DFT results

| Formula | Space group | System | Functional | Remark | Result | experimental value |
|---|---|---|---|---|---|---|
| CrBrI2 | Amm2 | - | rVV10 | not the ground state; doubtful | m_h* (harmonic average over directions) 2.076 m₀ | - |
| Sr3Ga2As4 | C2/c | +0.8% biaxial strain in the (100) plane | PBEsol | - | m_h* (harmonic average over directions) 0.198 m₀; E_strain 0.861 meV atom⁻¹; mean biaxial stress (tension positive) 0.737 GPa | - |
| orthorhombic CsPbBr3 | Pnma, #62 | - | WC | - | m_h* (harmonic average over directions) 1.563 m₀ | hole mass = 0.26 m_e (angle-resolved photoelectron spectroscopy) |
| ZnGa2SnO6 | R3, #146 | - | LDA | - | m_h* (harmonic average over directions) 1.939 m₀ | - |
| Li2GeF6 | P321, #150 | - | LDA | doubtful | m_h* (harmonic average over directions) 5.366 m₀ | - |
| Cd4AsSe2I | Aem2, #39 | - | r2SCAN | - | m_h* (harmonic average over directions) 0.405 m₀; ΔE vs. I-42m order 2.816 meV atom⁻¹ | - |
| MgHgZn2O4 | I-42m, #121 | - | PBEsol | doubtful: the gap is so narrow that the bands may be inverted | m_h* (harmonic average over directions) 0.270 m₀ | - |
| TlHBr2 | I4/mcm, #140 | under +1.5% shear between [110] and [001] | LDA | - | m_h* (harmonic average over directions) 0.629 m₀ | - |
| ScSb3Se4Te2 | Cm, #8 | [010] axis strained by -3%, remaining dimensions unchanged | LDA | - | m_h* (harmonic average over directions) 0.459 m₀ | - |
| WMo2Se6 | P-6m2, #187 | biaxial ε_∥ = +1.5%, (0001) plane | GFN1-xTB (tight binding) | doubtful: it relaxed to a cell whose proportions differ from the given one's by over 8% | m_h* (harmonic average over directions) 0.682 m₀; E_strain 4.528 meV atom⁻¹; mean biaxial stress (tension positive) 2.346 GPa | - |
| Mg5TeSe4 | Immm, #71 | - | mTASK | - | m_h* (harmonic average over directions) 0.470 m₀ | - |
| SrScAgTe3 | C2/m, #12 | - | r2SCAN | - | m_h* (harmonic average over directions) 0.310 m₀; shear modulus (VRH average) 21.65 GPa; E_VRH 55.87 GPa; total-energy difference E − E_P21/m 47.69 meV atom⁻¹; Poisson's ratio ν_H in the Hill approximation 0.290 | - |